formula  space group  case  theory  remark  result  expt.
InScO3  Pm-3m  on the lattice of InAlO3  vdW-DF-C09  -  theoretical band gap 0.00 eV  -
Y3BiO4Se2  #38  -  GGA-PBEsol  doubtful  mean electron effective mass 0.93 electron masses  -
In4AlBAs6  #156  -  GGA-PBE  -  theoretical band gap 0.00 eV  -
TiTa3NbC5  #160  -  SevenNet-l3i5 (machine-learned potential)  -  lowest optical phonon at the zone centre (negative if imaginary) 73.48 cm⁻¹  -
IrCo3  #187  +1% biaxial strain in the (0001) plane  GGA-PBEsol  -  strain normal to the (0001) plane -0.665 %  -
ZrRuSi  #189  +3% biaxial strain in the (11-20) plane  GGA-PBE  -  volume 16.7 Å³ per atom  unstrained ZrRuSi (P-62m): volume 15.78 Å³/atom (diffraction)
FeSi-type OsSi  P213  -  PET-OMAD-S (machine-learned potential)  -  formation energy -0.40 eV per atom  formation enthalpy -0.338 eV/atom (298 K)
ordered MnTe0.75Se0.25  #166  -0.75% uniaxial strain along [0001]  MACE-MPA-0 (machine-learned potential)  -  volume 23.1 Å³ per atom  -
ordered Rb0.5Li0.5CdCl3  #123  at 3 GPa  PET-MAD-S 1.6 (machine-learned potential)  -  volume 25.9 Å³ per atom  -
TaVO5  #8  +4.5% uniaxial strain along [100], other dimensions held  PET-OMAD-S (machine-learned potential)  -  energy relative to the unstrained cell 21.39 meV/atom; uniaxial stress, positive in tension 11.40 GPa  -
NbMoNi4Al2  #123  +4.5% shear strain between [001] and [100]  AM05  -  density of states within about 0.2 eV of the Fermi level 0.637 states/eV per atom; energy relative to the unstrained cell 9.135 meV/atom; shear stress 5.037 GPa  -
ZrMo2O8  -  sheet  revPBE  -  theoretical smallest direct gap 3.327 eV  -
PtNi3  R-3m  no spin  r²SCAN  doubtful: it includes the strain energy of another functional's geometry  energy relative to the ferromagnetic start 144.9 meV per Ni atom  -
YMo4N5  #123  -1.5% uniaxial strain along [001]  GGA-PBEsol  -  density of states within about 0.2 eV of the Fermi level 0.709 states/eV per atom; energy relative to the unstrained cell 2.910 meV/atom; uniaxial stress, positive in tension -3.074 GPa  -
WC-type MoN  P-6m2  -  optB88-vdW  -  volume 10.3 Å³ per atom  MoN (P63mc): volume 10.01 Å³/atom (diffraction)
K2NaCl3  #164  -0.75% biaxial strain in the (0001) plane  GGA-PBEsol  -  volume 27.2 Å³ per atom  -
Sn5ZnO6  #25  -2% uniaxial strain along [010]  r2SCAN+D3(BJ)  -  longest distance from Zn to its first shell of neighbours 2.004 Å; mean transverse strain 0.992 %  -
GeSb2Te4 (GST124)  -  sheet, +1% biaxial strain in its plane  GGA-PBEsol  doubtful  electron affinity 4.37 eV  -
Hg (mercury)  #191  +0.8% uniaxial strain along [0001]  PBE+D3  -  volume 28.6 Å³ per atom  unstrained Hg (P21/c): volume 45.13 Å³/atom (diffraction)
ordered Hf0.5Ti0.5O2  #14  +4.5% shear strain between [001] and [010]  GGA-PBE  -  mean electron effective mass 1.06 electron masses  -
Li2PbIn  #123  -  GGA-PBE  -  lowest optical phonon at the zone centre (negative if imaginary) -34.53 cm⁻¹  -
KSrZrNbO6  #129  +2.25% biaxial strain in the (001) plane, other dimensions held  GGA-PBEsol  doubtful  hole mass (harmonic mean over directions) 1.633 m_e  -
SbBN2  #51  -  rVV10  -  lowest optical phonon at the zone centre (negative if imaginary) -114.7 cm⁻¹  -
Sr2ZrRuO6  #123  started as P4mm  MACE-MPA-0 (machine-learned potential)  -  energy relative to the P4/mmm structure 0.00 meV/atom  -